Computed values

InAlSc4N6 [C2/m], -0.5% [010] uniaxial strain by DFT-PBEsol => volume per atom 11 Å3/atom
InGaZnO4 [R3m], -1% biaxial strain in the (0001) plane by PET-OMAD-S (machine-learned potential) => volume per atom 12 Å3/atom
ordered Sn0.25Si0.25Ge0.5 [P63mc], +0.8% (0001) biaxial strain by MACE-MPA-0 (machine-learned potential) => volume per atom 26 Å3/atom
ramsdellite manganese(IV) oxide by PBE+U => theoretical E_gap 1.8 eV [observed: MnO2 (β): band gap = 0.26 eV (thermal gap from intrinsic conduction, intrinsic conductivity vs temperature)]
NiPd2IrGe2 [P-4m2] by DFT-PBE => formation enthalpy -0.4 eV per atom
hexagonal yttrium sesquioxide [P-3m1], +3% (11-20) biaxial strain by MS2 => volume per atom 14 Å3/atom [observed: unstrained Y2O3 (Ia-3): volume = 14.89 Å³/atom (diffraction)]
ordered Na0.75Rb0.25F [Pm-3m] by PBE+D3 => compression modulus 35 GPa
ordered Ga0.5Al0.5P [F-43m] by GFN1-xTB (tight binding) => volume per atom 22 Å3/atom
WNb2Ta2C5 [R-3m], -2% (0001) biaxial strain by DFT-PBEsol => E(ε) − E(0) 17.27 meV per atom, average in-plane stress (tensile positive) -12.86 GPa
MgSnO3 (magnesium metastannate) [R32] by MACE-MPA-0 (machine-learned potential) => formation enthalpy -2.2 eV per atom
ordered Sn0.1Si0.4Ge0.5 [R3m] by AM05 (remark: doubtful: it includes the strain energy of another functional's geometry) => formation enthalpy 0.1 eV per atom
CSi2 [P-3m1] by DFT-PBEsol => volume per atom 15 Å3/atom
K8GaNbO8 [C2/m] by SevenNet-l3i5 (machine-learned potential) => compression modulus 23 GPa
tetragonal PbTiO3 [P4mm] by DFT-PBE (remark: doubtful: it relaxed to a cell whose proportions differ from the given one's by over 8%) => volume per atom 14 Å3/atom [observed: volume = 12.67 Å³/atom (158 K, diffraction)]
NiAgGe2O6 [C2/c] by DFT-r2SCAN => magnetization M 0.0 μB per atom
ordered Sn0.125Ge0.25Si0.625 [P3m1], +1.6% (0001) biaxial strain by DFT-r2SCAN => perpendicular strain ε_⊥ along the (0001) normal -0.559 %
ordered In0.25Ga0.75N [Cm], +1% (100) biaxial strain by GFN1-xTB (tight binding) => E(ε) − E(0) 1.606 meV per atom, average in-plane stress (tensile positive) 1.808 GPa
BaSnO3 (barium metastannate) [I4/m], using the BaTiO3 cell parameters by SCAN => electron band mass 0.37 m₀ [observed: BaSnO3 (cubic perovskite, Pm-3m): electron mass = 0.19 m_e (film, 1.6e+19 carriers per cm³, n-type, at or below this carrier density)]
SbNbF8 [C2/m] by PBE+D3(BJ) => volume per atom 15 Å3/atom
MoSSe [P-6m2], +2% (0001) biaxial strain by PBE+D3(BJ) => volume per atom 19 Å3/atom
WZ aluminium arsenide, +3.6% (10-10) biaxial strain by DFT-PBEsol => volume per atom 24 Å3/atom [observed: unstrained AlAs (F-43m): volume = 22.67 Å³/atom (diffraction)]
Cd4HfSnO8 [P2/m], +1% biaxial strain in the (010) plane, other dimensions held by DFT-PBE => theoretical E_gap 0.8 eV
ordered In0.5Al0.5As0.5Sb0.5 [R3m], -3.6% (0001) biaxial strain, out-of-plane dimension fixed by DFT-PBE => nearest-neighbor distance averaged over all atoms 2.533 Å, min. Al–1NN distance 2.444 Å, distance from aluminum to the furthest atom in its first coordination sphere 2.622 Å
PtCuSn2 [P-3m1], -1% biaxial strain in the (0001) plane by WC => density of states within about 0.2 eV of the Fermi energy 0.352 states/eV per atom, avg. Fermi velocity v_F 9.710 10⁵ m/s, E(ε) − E(0) 1.980 meV per atom, average in-plane stress (tensile positive) -1.700 GPa
Mg3CdF8 [Cmcm] by DFT-PBEsol => volume per atom 12 Å3/atom
GaIn2Sb3 [P3m1] by DFT-PBE => volume per atom 34 Å3/atom
Zn3CaO4 [C2/m] by DFT-PBEsol (remark: doubtful: it includes the strain energy of another functional's geometry) => formation enthalpy -1.9 eV per atom
bct carbon [I4/mmm] by DFT-PBE => G_VRH 409.2 GPa, VRH Young's modulus 907.0 GPa, C11 897.2 GPa, C12 162.2 GPa, C13 52.89 GPa [observed: C (diamond, Fd-3m): shear modulus = 535 GPa, Young's modulus = 1141 GPa (natural diamond)]
Ga3P2As [Cc], -3% (001) biaxial strain by DFT (LDA) => directional harmonic mean hole mass ⟨1/m_h*⟩⁻¹ 0.175 m₀
WReS2Se2 [P-6m2] by optB88-vdW => total density of states (TDOS) at E_F 0.491 states/eV per atom, highest spin magnetic moment among all atomic sites 0.000 Bohr magnetons
CaC2 (calcium dicarbide) [I4/mmm] by DFT-PBEsol => minimum optical phonon frequency ω_min at the Γ point (imaginary modes negative) 232.9 cm⁻¹
AgAl [R-3m] by EAM (force field) (remark: doubtful: it relaxed to a cell whose proportions differ from the given one's by over 8%) => compression modulus 109 GPa